Rh₃Zn₂In (P4/mmm, No. 123) by r2SCAN meta-GGA → unit cell dimension a 3.069 Å, unit-cell edge length c 9.127 Å, mass density 10.71 g/cm³, mean nearest-neighbor separation 2.629 Å
Hg₃PbTe₄ (Pm-3m, No. 221) by r2SCAN meta-GGA → ΔE_f -0.13 eV per atom
CePdSi (P6₃/mmc, No. 194) by DFT (PBEsol) → average volume per atom 19.8 A^3/atom
MoWCu₂Rh₂ (Imm2, No. 44) by TM → DOS near E_F (about ±0.2 eV) 1.030 states/eV per atom
C₅₂H₆₂Si₂ (P-1, No. 2) by M05-2X → computed E_g^dir 2.504 eV
CsNbN₂ (Fd-3m, No. 227) by HSE06 hybrid DFT → average volume per atom 21.7 A^3/atom
Ti3PtS8 (R-3m), +3% biaxial strain in the (0001) plane by r²SCAN+D3(BJ) → average volume per atom 20.3 A^3/atom
In₃AlSb₃P (P3m1, No. 156) by HSEsol → computed energy gap 0.00 eV
Ba₄AgAuO₆ (Cmcm, No. 63), at 5 GPa by r2SCAN meta-GGA → unit cell dimension a 13.16 Å, cell parameter along the b axis 5.671 Å, unit-cell edge length c 11.12 Å, mass density 7.599 g/cm³, mean nearest-neighbor separation 2.225 Å, smallest first-neighbour distance of oxygen 1.997 Å [lab value: Ba4AgAuO6 (Cmcm): a = 13.275, b = 5.782, c = 11.396 Å (diffraction, on the paper's own axes)]
Cr₅Fe₃ (Cmmm, No. 65) by DFT (PBEsol) (remark: doubtful) → average volume per atom 10.9 A^3/atom
LaFe₂Si₂N (Cmmm, No. 65) by HSE06 hybrid DFT (remark: not the ground state) → computed energy gap 0.00 eV
Sb2OS2 (C2/m) by r²SCAN+D3(BJ) → average volume per atom 21.8 A^3/atom [lab value: Sb2OS2 (P-1): volume 21.36 Å³/atom (diffraction)]
ErOs₂ (Fd-3m, No. 227) by PET-OMat-S (machine-learned potential) → bulk modulus 212 GPa
Dy₂CuGa (P4/mmm, No. 123), -2.25% axial strain in the [001] direction by DFT (PBEsol) (remark: not the ground state) → DOS near E_F (about ±0.2 eV) 4.777 states/eV per atom, average Fermi velocity 0.588 10⁵ m/s, spin polarization around the Fermi energy -85.03 %, maximum local spin moment 4.674 μB, strain energy per atom 1.610 meV per atom, uniaxial stress (tension positive) -1.140 GPa
wurtzite beryllia (P6₃mc, No. 186) by HSE06 hybrid DFT → unit cell dimension a 2.688 Å, unit-cell edge length c 4.363 Å, mass density 3.043 g/cm³, mean nearest-neighbor separation 1.641 Å, smallest first-neighbour distance of beryllium 1.641 Å, longest Be bond length in the first coordination shell 1.649 Å [lab value: a = 2.698 Å, density 3 g/cm³ (fiber)]
RbCoF3 (P4/mmm), on the lattice of KCoF3 by r2SCAN meta-GGA → net spin moment 0.00 μB/atom